First-principles data

Crystal & Space group & Case & Functional & Remark & Result & lab value \\
\hline
Ag$_{2}$PdBr$_{6}$ & #58 & - & HSEsol & - & calculated E$_{g}$ 1.12 eV & - \\
LiLuOF$_{2}$ & #63 & - & r2SCAN & - & crystal density 6.97 g/cm3; E$_{compound}$ − E$_{competing}$ phases 69 meV atom⁻¹; cohesive energy 5.79 eV atom⁻¹ & - \\
PrCuPtO$_{4}$ & #15 & - & PBE & 4f moments left out & maximum magnetic moment on an individual atom 0.25 μB; spontaneous magnetization 0.05 T; absolute spin polarisation at the Fermi level 83 %; E(lowest non-FM order) − E(FM) 1 meV per magnetic atom & - \\
TiTeI$_{2}$ & #12 & - & HSE06 & - & calculated E$_{g}$ 0.83 eV & - \\
Cu(OH)F & #4 & - & r²SCAN+rVV10 & - & magnetic moment per atom 0.00 Bohr magnetons per atom & - \\
L12 MgAl$_{3}$ & - & without spin polarization & r2SCAN & - & crystal density 2.53 g/cm3; cohesive energy 3.11 eV atom⁻¹; density of states at the Fermi level 0.33 per eV per atom & - \\
LiSn2Cl5 & P1 & - & HSEsol & - & calculated direct band gap 3.68 eV; calculated band gap in the presence of spin-orbit coupling 3.22 eV; crystal density 3.35 g/cm3; E$_{compound}$ − E$_{competing}$ phases 42 meV atom⁻¹ & - \\
Sc$_{3}$Ti$_{2}$Ge$_{3}$ & #193 & - & PBE & - & ΔE$_{f}$ -0.78 eV atom⁻¹ & - \\
Bi$_{2}$O$_{3}$ & #36 & - & r²SCAN+rVV10 & - & volume per atom 17.3 Å^3/atom & Bi2O3 (P-421c): volume 16.91 Å³/atom (diffraction) \\
thortveitite-type Ni$_{2}$As$_{2}$O$_{7}$ & - & - & r²SCAN+U & - & calculated E$_{g}$ 3.52 eV & - \\
Mn$_{4}$Zn$_{3}$Al & #229 & - & r2SCAN & - & maximum magnetic moment on an individual atom 3.73 μB; spontaneous magnetization 1.50 T; absolute spin polarisation at the Fermi level 42 %; E(lowest non-FM order) − E(FM) 29.2 meV per magnetic atom & - \\
AgPbF6 & P-1 & - & r2SCAN & - & calculated direct band gap 1.12 eV & - \\
Li5PrZnSb3 & R3m & - & r²SCAN+rVV10 & - & crystal density 4.95 g/cm3; density of states at the Fermi level 0.186 per eV per atom & - \\
URuP & #62 & - & r2SCAN & - & volume per atom 17.1 Å^3/atom & - \\
Sc$_{2}$Co$_{3}$Si$_{5}$ & #72 & - & r2SCAN & - & volume per atom 13.6 Å^3/atom & - \\
K3MoCl5 & Cmcm & - & r²SCAN+U+rVV10 & - & crystal density 2.70 g/cm3; E$_{compound}$ − E$_{competing}$ phases 151 meV atom⁻¹ & - \\
Co5Pd4H & I4/mmm & - & r2SCAN & - & maximum magnetic moment on an individual atom 2.14 μB; spontaneous magnetization 1.06 T; absolute spin polarisation at the Fermi level 53 %; E(lowest non-FM order) − E(FM) 71 meV per magnetic atom & - \\
MgAl$_{2}$S$_{4}$ & #122 & - & r2SCAN & - & volume per atom 20.7 Å^3/atom & MgAl2S4 (Pnma): volume 19.10 Å³/atom (diffraction) \\
double perovskite La$_{2}$CoMnO$_{6}$ & #14 & - & r²SCAN+U & - & crystal density 6.84 g/cm3 & - \\
Zr$_{5}$Pb$_{3}$Te & #193 & - & r2SCAN & - & volume per atom 23.3 Å^3/atom & - \\
Rb$_{2}$CdO$_{2}$ & #60 & - & DD-r²SCANH with spin-orbit coupling & - & offset of the lowest direct gap above the band gap computed with DD-r²SCANH 0.04 eV & - \\
Li$_{2}$(ClO$_{2}$)(ClO$_{4}$) & #31 & - & HSE06 & - & calculated E$_{g}$ 5.10 eV & - \\
Ca2PtAu & Fm-3m & - & r2SCAN & - & crystal density 8.86 g/cm3; E$_{compound}$ − E$_{competing}$ phases 45 meV atom⁻¹; cohesive energy 4.21 eV atom⁻¹; density of states at the Fermi level 0.51 per eV per atom & - \\
BiCdS$_{2}$Br & #12 & - & r²SCAN+rVV10 & - & ΔE$_{f}$ -0.73 eV atom⁻¹ & - \\
(PH$_{3}$S)(PH$_{3}$Se) & #2 & - & r²SCAN+rVV10 & - & calculated direct band gap 2.94 eV & - \\
NaBa$_{2}$PuO$_{6}$ & #14 & - & r2SCAN & - & electron band mass 27.48 m0 & - \\
PbTiO$_{3}$ & #148 & - & r²SCANh & - & calculated direct band gap 3.71 eV; crystal density 6.09 g/cm3 & PbTiO3 (macedonite, tetragonal, P4mm): density 7.82 g/cm³ (natural mineral) \\
Cs$_{2}$KI$_{3}$ & #12 & - & HSEsol & - & ΔE$_{f}$ -1.66 eV atom⁻¹ & - \\
Ba2Pd3O4Cl2 & I4/mmm & - & HSE06 & - & ΔE$_{f}$ -1.47 eV atom⁻¹ & - \\
Zr$_{5}$S$_{9}$Cl$_{2}$ & #12 & compare: mixture & BEEF-vdW against the same mixture & - & formation energy from competing phases (BEEF-vdW) 37 meV atom⁻¹ & - \\
Ba4CoO5 & Cmcm & - & r2SCAN & - & crystal density 5.94 g/cm3; E$_{compound}$ − E$_{competing}$ phases 53 meV atom⁻¹; cohesive energy 5.15 eV atom⁻¹ & - \\
NaTaN2 & R-3m & - & HSE06 & - & calculated E$_{g}$ 2.24 eV & - \\